monoclinic cadmium mercury oxide Cd5HgO6 [C2/m, No. 12] was studied in SevenNet-0 (machine-learned potential), where its volume equals 13.9 Å³/atom.
Mo4Ir2PtAg [Pmm2] (+1.5% biaxial strain in the (001) plane) was studied in SevenNet-0 (machine-learned potential), where its volume equals 15.7 Å³/atom.
Within HSE06, orthorhombic niobium palladium silicide NbPdSi [Pnma, No. 62] (+1% uniaxial deformation along [100]) is found to have a volume of 15.0 Å³/atom.
Within GGA-PBEsol, hexagonal Y2Ag intermetallic [P-62m, No. 189] (pressurized to 2 GPa) is found to have a volume of 25.5 Å³/atom.
cubic NbBaO3 (under biaxial strain of +0.5% in the (111) plane) was studied in GGA-PBEsol, where its volume equals 13.6 Å³/atom. When unstrained NbBaO3 (Pm-3m) is measured, the volume is 13.18 Å³/atom (diffraction).
Ba2HfO4 [I4/mmm] (+1% biaxial strain in the (110) plane) was studied in MACE-MPA-0 (machine-learned potential), where its volume equals 17.4 Å³/atom.
Within GFN1-xTB (tight binding), NiAs-type beryllium telluride [P63/mmc, No. 194] is found to have a volume of 17.8 Å³/atom.
hexagonal lithium silver carbide LiAgC2 [P-6m2, No. 187] (under biaxial strain of +1.5% in the (0001) plane) was studied in r²SCAN, where its volume equals 16.8 Å³/atom.
orthorhombic iron palladium boride FePd3B4 [Pmm2, No. 25] was studied in GGA-PBEsol, where its volume equals 9.5 Å³/atom.
Within rVV10, monoclinic TaZr2S5Te [Cm, No. 8] (under biaxial strain of +1% in the (001) plane) is found to have a volume of 24.0 Å³/atom.
orthorhombic YbCs2BrCl3 [Cmcm, No. 63] was studied in r²SCAN, where its volume equals 35.9 Å³/atom.
rhombohedral lutetium gold telluride LuAuTe2 [R-3m, No. 166] was studied in r²SCAN, where its volume equals 27.9 Å³/atom.
Within r²SCAN, tetragonal AuAgRh2Ba4N2 [P4/mmm, No. 123] (P4/mmm-type order, 100% pairs of dissimilar atoms) is found to have a volume of 25.1 Å³/atom.
Within r²SCAN, monoclinic potassium tetrachloroaurate [P21/c, No. 14] is found to have a volume of 28.4 Å³/atom. When it is measured, the volume is 27.61 Å³/atom (diffraction).
Sr2La2CuAgO8 [Amm2] was studied in r²SCAN, where its volume equals 13.9 Å³/atom.
Within GGA-PBEsol, Sr4Pb3O10 [I4/mmm] is found to have a volume of 15.5 Å³/atom.
tetragonal Co2NiGa3 intermetallic [P4/mmm, No. 123] (under biaxial strain of -1% in the (001) plane) was studied in MACE-MPA-0 (machine-learned potential) (remark: doubtful: it relaxed to a cell whose proportions differ from the given one's by over 8%), where its volume equals 12.1 Å³/atom.
trigonal ZrSn2S4Te2 [P-3m1, No. 164] (pressurized to 6 GPa) was studied in rev-vdW-DF2, where its volume equals 22.6 Å³/atom.
tetragonal Sr2IrPt3Tl4 intermetallic [P-4m2, No. 115] was studied in r²SCAN, where its volume equals 24.0 Å³/atom.
Within SCAN+rVV10, rhombohedral GaB4NP4 [R3m, No. 160] is found to have a volume of 11.8 Å³/atom.
orthorhombic CZTS [Pmn21, No. 31] was studied in HSE06, where its volume equals 20.2 Å³/atom. Experimentally, Cu2ZnSnS4 (I-4) has a volume of 20.02 Å³/atom (293 K, diffraction).
Within BEEF-vdW, trigonal GeGaSbSe [P3m1, No. 156] is found to have a volume of 29.9 Å³/atom.
Within GGA-PBEsol, Sr2WAgO6 [C2/m] is found to have a volume of 13.6 Å³/atom.
Within PET-MAD-S 1.6 (machine-learned potential), rhombohedral Ag2KPCl6 [R3, No. 146] is found to have a volume of 28.0 Å³/atom.
orthorhombic lead magnesium selenide Pb2MgSe3 [Immm, No. 71] was studied in GGA-PBEsol, where its volume equals 25.8 Å³/atom.
Within SevenNet-l3i5 (machine-learned potential), rhombohedral NiAgCu5 intermetallic [R3m, No. 160] (under biaxial strain of -1% in the (0001) plane) is found to have a volume of 12.6 Å³/atom.
Within r2SCAN-L, B2 TiPd [Pm-3m] (at 5 GPa) is found to have a volume of 15.4 Å³/atom. Experimentally, TiPd (Pm-3m) at ambient pressure has a volume of 16.08 Å³/atom (diffraction).
Mg2Pt4B [Cmmm] (at 6 GPa) was studied in HSE06, where its volume equals 14.4 Å³/atom.
Within BEEF-vdW, Zr2HgAl [Cmmm] is found to have a volume of 20.6 Å³/atom.
VTaCoSi2 [I-4m2] was studied in GGA-PBEsol, where its volume equals 14.5 Å³/atom.
Within r²SCAN, cubic Pd6BBi2 [Fm-3m, No. 225] is found to have a volume of 16.6 Å³/atom.
Within r²SCAN, Sr5CaAl4 [P4/mmm] is found to have a volume of 34.5 Å³/atom.